First-principles data

Within HSE06 hybrid DFT, ScB3O6 (C2, #5) is found to have a theoretical band gap of 6.21 eV. Cu2AlBS4 (I-4, #82) was studied in Boltzmann equation in r²SCAN, where its share of the lattice thermal conductivity that is tunnelling between modes at 300 K by the Boltzmann equation in r2SCAN equals 2.02 %, its ratio of the best direction's lattice thermal conductivity to the worst's at 300 K by the Boltzmann equation in r2SCAN equals 1.19, its lattice thermal conductivity in its worst direction at 300 K by the Boltzmann equation in r2SCAN equals 6.73 W/(m K), its mean width of the phonons, as a share of their frequency, at 300 K by the Boltzmann equation in r2SCAN equals 2.00 % and its mean lattice thermal conductivity in r2SCAN at 300 K equals 7.2 W/(m K). Al2CS (R-3m, #166) was studied in r2SCAN meta-GGA, where its density equals 2.56 g/cm³, its energy above competing phases equals -31 meV/atom and its cohesive energy equals 5.16 eV/atom. LaZn2 intermetallic (Imma, #74) was studied in isotropic Eliashberg theory in PBEsol, where its superconducting temperature by isotropic Eliashberg theory equals 3.9 K. Within r2SCAN meta-GGA, Fe3Al2 (Fdd2) is found to have a largest atomic moment of 2.60 μB, a magnetisation of 1.34 T, a size of the spin polarisation at Fermi level of 58 % and a lead of parallel spins over the best other order of 70 meV per magnetic atom. chalcopyrite MgSiAs2 (I-42d) was studied in evGW0, where its theoretical band gap equals 2.18 eV. In the lab, it shows a band gap of 1.83 eV. Within r2SCAN meta-GGA, a (10-11)-oriented surface of yttrium germanide Y5Ge3 (P63/mcm, #193) is found to have a work function of 3.09 eV. Within r²SCAN+rVV10 with the gap of HSE06, with independent particles, the mercury zinc sulfide HgZn2S3 (Fdd2, #43) is found to have a highest principal long-wave refractive index of 2.47 and an energy of the single oscillator that stands for its dispersion of 5.5 eV. the lanthanum platinum selenide La4PtSe3 (Cmmm, #65) was studied in r²SCAN+rVV10 (remark: without scattering by electrons; metallic, and in good metals electrons carry most of the heat; the lattice part leaves out scattering by electrons, so may be too high), where its lattice thermal conductivity along a at 300 K by the Boltzmann equation in r2SCAN equals 8.12 W/(m K), its lattice thermal conductivity along b at 300 K by the Boltzmann equation in r2SCAN equals 7.89 W/(m K), its lattice thermal conductivity along c at 300 K by the Boltzmann equation in r2SCAN equals 9.62 W/(m K), its mean lattice thermal conductivity with one isotope of each element at 300 K by the Boltzmann equation in r2SCAN equals 8.68 W/(m K) and its lattice thermal conductivity in its best direction at 300 K by the Boltzmann equation in r2SCAN equals 9.62 W/(m K). the rubidium protactinium fluoride Rb2PaF7 (C2/c, #15) was studied in r²SCAN+rVV10 (remark: with a line 73% as strong at 328 cm⁻¹), where its strongest Raman line between 120 and 400 cm⁻¹ equals 269 cm⁻¹. the barium oxide Ba4O3 (R-3m, #166) was studied in optB86b-vdW, where its energy of formation equals -2.31 eV/atom. Ca2SnGeN4 (Pmn21, #31) was studied in r2SCAN meta-GGA, where its energy of formation equals -0.61 eV/atom. Within r²SCAN+rVV10, the silver mercury aluminum selenide AgHg2AlSe4 (I-42m, #121) is found to have a density of 6.66 g/cm³, an energy above competing phases of 17 meV/atom and a cohesive energy of 2.85 eV/atom. A (0001)-oriented surface of scandium iron boride Sc3Fe7B2 (R-3m, #166) was studied in r2SCAN meta-GGA, where its surface energy equals 2.36 J/m2. α-zinc pyrovanadate was studied in AMSET without the carriers' screening of phonons (r²SCAN's bands fitted to HSE06's, with spin-orbit coupling), where its mobility of electrons at 900 K by AMSET equals 1 cm²/(V s), its peak power factor with electrons at 900 K by AMSET equals 1.7 μW/(cm K²), its Seebeck coefficient with 10¹⁹ electrons per cm³ at 900 K by AMSET equals -554 μV/K, its peak figure of merit with electrons at 900 K for an assumed lattice equals 0.15, its mobility of electrons at 900 K by AMSET along the second-best axis equals 1 cm²/(V s) and its rate at which polar phonons scatter electrons in the pure crystal at 900 K equals 740.2 per ps. Within r²SCAN+rVV10, the (130) surface of Ag2Te3 (Fdd2) is found to have a work function of 4.87 eV.